Simulation summary

Ti₂TlC MAX phase | DFT (PBEsol) | room-temperature resistivity 11.3 uOhm cm
NaAgAl [Cmcm, orthorhombic] | r2SCAN meta-GGA | room-temperature resistivity 10.7 uOhm cm
Mg4Ag3Bi [P4/mmm] | DFT (PBEsol) | room-temperature resistivity 11.7 uOhm cm
Zr₅C₃S [P6₃mc, hexagonal] | r2SCAN meta-GGA | room-temperature resistivity 38.8 uOhm cm
rock-salt lutetium bismuthide [Fm3̄m, cubic] | DFT (PBEsol) | room-temperature resistivity 20.2 uOhm cm [measured: resistivity = 21.6 μΩ cm (single crystal, 300 K, four-probe)]
AlB2-type LuB2 [P6/mmm] | DFT (PBEsol) | room-temperature resistivity 9.4 uOhm cm
Mg₂CdIn [P4/mmm, tetragonal] | r2SCAN meta-GGA | room-temperature resistivity 5.7 uOhm cm
CaCu₂Si₂ [I4/mmm, tetragonal] | DFT (PBEsol) | room-temperature resistivity 8.4 uOhm cm